DFT results

r2SCAN0 gives CsCl-type CsI (space group Pm-3m) a volume of 49.0 Å³ per atom. Experiment gives it a volume of 47.62 Å³/atom (diffraction).
r2SCAN+D4 gives beta-UO3 (space group P21) a formation energy of -3.18 eV per atom. As measured, UO3 (P21) has a formation enthalpy of -1220 kJ/mol (β).
r2SCANh gives heazlewoodite (Ni₃S₂) a Debye temperature of 465 K.
RPBE gives CeCu₂Si₂ (space group I4/mmm, No. 139) a lattice constant a of 4.117 Å and a lattice constant c of 9.930 Å. As measured, CeCu2Si2 (I4/mmm) has a = 4.1, c = 9.91 Å (X-ray powder diffraction).